First-principles data

r²SCAN predicts that CuCoNiO4 (Pnma) has a maximum local spin moment of 2.910 μ_B.
PW91 gives InCu3O2 (R-3m) (+1.2% biaxial strain in the (0001) plane) (remark: without LO-TO splitting) a highest phonon wavenumber at q = 0 (without LO–TO splitting) of 590 cm⁻¹.
PBE predicts that Ru7Co (Pmmm) (+2.4% biaxial strain in the (001) plane) has a total magnetic moment per atom of 0.18 μB per atom.
PBE+D3(BJ) predicts that Hf2ZrSe4Te2 (C2/m) (+3% biaxial strain in the (100) plane) has a first-shell Se bond distance (max.) of 2.712 angstrom and an ε⊥ (normal to the (100) plane) of -1.212 %.
MACE-MPA-0+D3(BJ) (machine-learned potential) gives InTe (P63/mmc) a Voigt–Reuss–Hill shear modulus of 11.87 GPa, a Hill-averaged Young's modulus of 30.35 GPa, a second-order elastic constant C11 of 49.74 GPa, a second-order elastic constant C12 of 20.17 GPa, a second-order elastic constant C13 of 10.62 GPa and a second-order elastic constant C33 of 31.64 GPa.
revTPSS gives Mn3Co3Sn2 (P-4m2) a total magnetic moment per atom of 1.57 μB per atom.
PBEsol predicts that AuGaSeTe (R3m) (+1% biaxial strain in the (0001) plane) (remark: doubtful) has a first-shell Te bond distance (max.) of 2.897 angstrom.
LDA gives In4GaP5 (Cm) (-3% biaxial strain in the (010) plane) a V/N of 22.8 Å³ per atom.
LDA gives PtPdNi2 (R3m) (on the lattice of FePdNi2) a total magnetic moment per atom of 0.43 μB per atom.
PBEsol gives TiCo6Ge6 (P6/mmm) a DOS within ~0.4 eV of EF of 0.776 states/eV per atom.
SevenNet-0 (machine-learned potential) gives HfTiO4 (I-4m2) a V/N of 13.0 Å³ per atom.
In experiments on unstrained RuS2 (Pa-3), the volume is 14.72 Å³/atom (diffraction). PET-OMat-S (machine-learned potential) predicts that pyrite-type RuS2 (Pa-3) (+1.5% biaxial strain in the (001) plane) has a V/N of 15.4 Å³ per atom.
Experimentally, Sn (Fd-3m) has a bulk modulus of 42.6 GPa (α (diamond cubic)). PBE gives alpha-Sn a bulk elastic modulus of 37 GPa.
PBEsol gives ZrSnSi2O8 (Immm) (-4.5% biaxial strain in the (001) plane) an electron band mass of 0.98 m₀.
PBEsol gives MnFe2 (P-3m1) (-1% biaxial strain in the (0001) plane) a lattice constant a of 3.887 angstrom, a lattice parameter c of 4.835 angstrom, a volumetric mass density of 8.749 g cm⁻³, an average nearest-neighbour interatomic distance of 2.380 angstrom, a shortest Mn–neighbor distance in the first coordination shell of 2.377 angstrom and a first-shell Mn bond distance (max.) of 2.434 angstrom.
PBEsol predicts that a two-dimensional structure of ScSbI6 has an E_vac − E_VBM of 6.11 eV.
PBEsol predicts that CrNbS4 (Cmmm) has a DOS within ~0.2 eV of EF of 0.504 states/eV per atom, a degree of spin polarisation around EF of 23.30 % and a maximum local spin moment of 2.051 μ_B.
PBEsol gives CoNiSi4 (R-3m) (+3% biaxial strain in the (0001) plane) (remark: doubtful) an average in-plane normal stress (+ tensile, − compressive) of 9.829 GPa.
Experiment gives BaMnO3 (P63/mmc) an ordered moment of 1.31 μB (for Mn, 1.7 K, neutron powder diffraction). LAK predicts that 2H-BaMnO3 (P63/mmc) (spins alternating (0001) planes) has a maximum local spin moment of 2.745 μ_B.
PBEsol predicts that anti-La2O3-type Mg3Sb2 (-0.5% biaxial strain in the (11-20) plane) (remark: without LO-TO splitting) has a highest phonon wavenumber at q = 0 (without LO–TO splitting) of 247 cm⁻¹.
PBEsol predicts that γ-TiAl (P4/mmm) (+2.4% biaxial strain in the (100) plane, other dimensions held) has a DOS within ~0.2 eV of EF of 0.932 states/eV per atom, a ⟨vF⟩ of 3.642 10⁵ m/s, a strain energy of 14.95 meV per atom and an average in-plane normal stress (+ tensile, − compressive) of 6.176 GPa.
PBEsol predicts that HfVO4 (P4/mmm) has a V/N of 9.6 Å³ per atom.
As measured, unstrained Ba2ZnBi2 (Ibam) has a volume of 36.96 Å³/atom (200 K, diffraction). PBEsol+D3(BJ) gives Ba2ZnBi2 (Ibam) (-3% biaxial strain in the (010) plane) a V/N of 33.1 Å³ per atom.
PBEsol gives K2VNbO6 (P4/mmm) a volumetric mass density of 4.488 g cm⁻³, an average nearest-neighbour interatomic distance of 2.070 angstrom, a lattice constant a of 3.900 angstrom, a lattice parameter c of 7.734 angstrom and a ⟨d⟩ from the V site to its 6 NNs of 1.920 angstrom.
SevenNet-0 (machine-learned potential) gives IrNiCuAl3 (Cmcm) a frequency of the lowest Γ-point optical mode (negative values denote imaginary frequencies) of -54.58 cm⁻¹.
PBEsol predicts that VO2(B) (C2/m) has a total magnetic moment per atom of 0.33 μB per atom.
optB88-vdW gives Zr6CN5 (C2/m) (on the lattice of Ti6CN5) a DOS within ~0.4 eV of EF of 0.221 states/eV per atom.
MACE-MPA-0 (machine-learned potential) predicts that Mn2IrCoGe2 (P-6m2) (+2% biaxial strain in the (0001) plane) has a strain energy of 13.26 meV per atom and an average in-plane normal stress (+ tensile, − compressive) of 7.503 GPa.
rev-vdW-DF2 gives WMoTe4 (P-3m1) (-1% biaxial strain in the (0001) plane) a directionally averaged hole effective mass (harmonic mean) of 0.575 m₀, a strain energy of 2.550 meV per atom and an average in-plane normal stress (+ tensile, − compressive) of -1.578 GPa.
Experimentally, TaB (CrB type, Cmcm) has a density of 14 g/cm³ (pycnometer). PBEsol gives TaB (Fm-3m) a volumetric mass density of 13.43 g cm⁻³, an average nearest-neighbour interatomic distance of 2.280 angstrom, a lattice constant a of 4.561 angstrom and a ⟨d⟩ from the B site to its 6 NNs of 2.280 angstrom.
PBEsol predicts that Ag5CuSn2 (Pmm2) (-1.5% uniaxial strain along [100]) has a lattice constant a of 4.641 angstrom, a lattice parameter b of 5.844 angstrom, a lattice parameter c of 5.137 angstrom, a volumetric mass density of 10.02 g cm⁻³, an average nearest-neighbour interatomic distance of 2.858 angstrom and a shortest Cu–neighbor distance in the first coordination shell of 2.847 angstrom.
LAK predicts that MnFe2Pt3Ni6 (Pmm2) (+3.6% biaxial strain in the (100) plane) has a DOS within ~0.4 eV of EF of 0.452 states/eV per atom, a degree of spin polarisation around EF of -39.10 % and a maximum local spin moment of 3.867 μ_B.